DFT results

TaS₂, Br on the S site in a sheet, 1 in every 24 substituted | r²SCAN (remark: doubtful) | ΔE_sub: -0.30 eV
Al₂GaAs₃ in Cmc2₁, #36, neutral Ga vacancy, 72-atom simulation cell | r2SCAN+D4 (remark: doubtful: the moment doesn't fit the electron count, so bands are partly filled on this k-mesh) | total spin magnetic moment of the cell: 2 Bohr magnetons | highest spin moment of any atom: 0.345 Bohr magnetons
Ga₄Zn₃PtLa₂ in P4̄m2, #115, neutral Ga self-interstitial, relative to the pure elements, supercell of 30 atoms | rev-vdW-DF2 (remark: doubtful: it includes the strain energy of another functional's geometry) | formation energy E_f: 1.76 eV
Al₃Ni₂Co in P4/mmm, #123, neutral Ni vacancy (site 1 of 3), 48-atom simulation cell | optPBE-vdW | N(E) within ~0.4 eV of E_F: 0.489 states/eV per atom | spin polarization near E_F: 4.45 % | highest spin moment of any atom: 0.284 Bohr magnetons
Sr3Cr2O8 in C2 | HSE06 | magnetic moment: 0.15 μB per atom; vs experiment: Sr3Cr2O8 (monoclinic, orbitally ordered, C2/c): saturation moment per atom = 0.1515 μB (single crystal, in a saturating field, 1.5 K, pulsed high-field magnetisation)
V₅Nb₅TiTa in P2/m, #10 | PBEsol | V/N: 15.6 Å^3/atom
(101̄0) In₂CuNi₂ surface in P3̄m1, #164, 14.3 Å thin film | LDA | work function Φ: 4.63 eV
ZnRh₃Cr₂ in P4/mmm, #123 | optB86b-vdW | magnetic moment: 0.88 μB per atom
NaPoSe₂ in I4₁/amd, #141, neutral Na vacancy, 32-atom simulation cell | BEEF-vdW | N(E) within ~0.4 eV of E_F: 0.212 states/eV per atom
CuSeO₄ in C2/c, #15, Ta on the Se site, 1 in every 6 substituted | N12 | total spin magnetic moment of the cell: 5 Bohr magnetons | highest spin moment of any atom: 0.564 Bohr magnetons
(001) TiTa₄C₅ surface in Immm, #71, 7.8 Å thin film | GAM (remark: doubtful: it includes the strain energy of another functional's geometry) | surface formation energy: 3.07 J/m2
SnGaAuZr in Pmmm, #47, Al on the Ga site, 1 in every 8 substituted | PBEsol | ΔE_sub: -0.06 eV
ordered LaAs₀.₅Sb₀.₅ in P4/mmm, #123 | r2SCAN+D3(BJ)-ATM | N(E) within ~0.2 eV of E_F: 0.056 states/eV per atom
NbS in P3̄m1, #164, Hf on the Nb site, 1 in every 18 substituted | LDA (remark: doubtful: it includes the strain energy of another functional's geometry) | ΔE_sub: -0.94 eV
Zn₄Pd₅Ta in P4/mmm, #123, neutral Ta vacancy, 40-atom simulation cell | r²SCAN (remark: doubtful: the cell, or its vacuum, may be too small for this result) | average outward relaxation of the first-neighbor shell around the defect: -0.057 Å
(010) CdK₂SbH surface in P2₁/m, #11, 4.8 Å thin film | HSE06 | ionization energy: 3.31 eV
AlGa₂P₃ in Cm, #8, neutral Ga vacancy (site 4 of 4), relative to the pure elements, supercell of 36 atoms | SOGGA (remark: doubtful: it includes the strain energy of another functional's geometry) | formation energy E_f: 4.66 eV
K₂SCl₆ in Fm3̄m, #225, O on the Cl site, 1 in every 24 substituted | MACE-MPA-0 (machine-learned potential) | ΔE_sub: -1.36 eV
KRb₂As in P6₃/mmc, #194 | HSE06 | theoretical largest eigenvalue gap in the neighborhood of the Fermi level: 0.510 eV | theoretical HOMO-LUMO energy gap ΔE_HL: 0.510 eV
(010) Ga₂NP surface in Cm, #8, 8.8 Å thin film | HSE06 | average distance from each atom to its closest neighbor: 2.020 Å | slab thickness between the outermost nuclei: 7.966 Å | closest atom–atom distance: 1.852 Å
ordered In₀.₈Ga₀.₂P₀.₂As₀.₈ in Cm, #8 | HSE06 | theoretical E_gap: 0.65 eV
orthorhombic antiperovskite Sr₃SiO | AM05 (remark: doubtful: it includes the strain energy of another functional's geometry) | formation energy from the elements: -1.46 eV per atom
(311) L12 Pd₃Fe surface in Pm3̄m, #221, 5.8 Å thin film | r²SCAN | N(E) within ~0.2 eV of E_F: 0.761 states/eV per atom | highest spin moment of any atom: 3.632 Bohr magnetons
In₄CuAg₃Te₈ in P4̄, #81, Cd on the In site (site 2 of 3), 1 in every 8 substituted | MACE-MPA-0 (machine-learned potential) | ΔE_sub: 0.02 eV
SbSeCl in P6₃mc, #186, sheet, 3-layer | SCAN (remark: doubtful) | electron affinity χ: 6.69 eV
MoNiAs in P-62m | PET-OMat-S (machine-learned potential) | shear modulus (VRH average): 73.00 GPa | Hill-averaged Young's modulus: 194.7 GPa | single-crystal elastic constant C11: 288.8 GPa | single-crystal elastic constant C12: 144.5 GPa | single-crystal elastic constant C13: 153.2 GPa | single-crystal elastic constant C33: 271.3 GPa
(010) CoFe₃Mn surface in Cmmm, #65, 9.9 Å thin film | HISS (remark: doubtful) | work function Φ: 4.48 eV
Pt4S3Se5, Bi substituting for Pt (site 4 of 4) in a sheet, 8.33% Bi | PBEsol | total spin magnetic moment of the cell: 1 Bohr magnetons | highest spin moment of any atom: 0.123 Bohr magnetons
GaMn₂V in Fm3̄m, #225 | BEEF-vdW (remark: doubtful) | magnetic moment: 1.00 μB per atom; vs experiment: saturation moment per atom = 0.47 μB (polycrystal, 5 K, magnetometry)
YScInAl in F-43m, (110) surface, 12.5 Å film | HSE06 | N(E) within ~0.2 eV of E_F: 0.424 states/eV per atom
La7NdRh2Ag6 in Fmm2 | PET-OMat-S (machine-learned potential) | Γ-point frequency of the computational cell's topmost phonon branch: 131.4 cm-1
(112̄0) NiB₄ surface in R3̄m, #166, 5.8 Å thin film | r²SCAN | surface formation energy: 2.31 J/m2